Simulation summary

1. orthorhombic HgZn₃S₄ (#31): r²SCANh cell volume per atom 21.0 Å^3/atom
2. tetragonal YFe₂Ge₂ (#139): r2SCAN cell volume per atom 16.7 Å^3/atom
3. FeGa4 (Im-3m): r2SCAN cell volume per atom 17.0 Å^3/atom
4. tetragonal Zn₂GeS₄ (#121): r2SCAN cell volume per atom 21.2 Å^3/atom
5. hexagonal TmMn₆Ge₆ (#191): r2SCAN cell volume per atom 14.4 Å^3/atom [observed: volume = 14.72 Å³/atom (diffraction)]
6. cubic calcium polonide (#225): HSEsol cell volume per atom 34.0 Å^3/atom
7. SrCu4Si (Cmmm): r2SCAN cell volume per atom 15.7 Å^3/atom
8. tetragonal RbLa₂Ti₂NbO₁₀ (#99): r2SCAN cell volume per atom 14.2 Å^3/atom
9. monoclinic thallic sulfide (#9): r2SCAN cell volume per atom 28.2 Å^3/atom
10. Ba3GeO4 (Pnma): r2SCAN cell volume per atom 19.8 Å^3/atom
11. hexagonal K₃Ta₃O₆(BO₃)₂ (#189): r²SCANh cell volume per atom 13.0 Å^3/atom [observed: volume = 13.02 Å³/atom (diffraction)]
12. monoclinic Mg₆Cd₃Tl (#11): r2SCAN cell volume per atom 21.7 Å^3/atom
13. tetragonal Sr₈P₅I (#82): r²SCAN+rVV10 cell volume per atom 29.2 Å^3/atom
14. monoclinic AuIn₃O₆ (#12): HSE06 cell volume per atom 12.8 Å^3/atom
15. cubic perovskite lanthanum gallate: HSE06 cell volume per atom 11.6 Å^3/atom [observed: LaGaO3 (Pnma): volume = 11.74 Å³/atom (diffraction)]
16. monoclinic Ag₂HgGeTe₂Se₂ (#5): r²SCAN+rVV10 cell volume per atom 28.3 Å^3/atom
17. monoclinic indium niobate (#12): r2SCAN cell volume per atom 14.3 Å^3/atom [observed: InNbO4 (P2/c): volume = 11.96 Å³/atom (diffraction)]
18. Ge3Te4 (Pna21): HSEsol cell volume per atom 30.2 Å^3/atom
19. Ca4Co3C5 (P-1): r2SCAN cell volume per atom 15.8 Å^3/atom
20. monoclinic Sr₃CuMnO₆ (#15): r²SCAN+U cell volume per atom 13.2 Å^3/atom
21. monoclinic Pr₂C₂H (#12): r2SCAN cell volume per atom 17.4 Å^3/atom
22. bismuth-II: r²SCAN+rVV10 cell volume per atom 33.2 Å^3/atom [observed: Bi (R-3m): volume = 35.07 Å³/atom (78 K, diffraction)]
23. cubic Li₂CuGa (#216): r2SCAN cell volume per atom 13.2 Å^3/atom
24. monoclinic GeNb₂O₆ (#15): r²SCAN+rVV10 cell volume per atom 12.5 Å^3/atom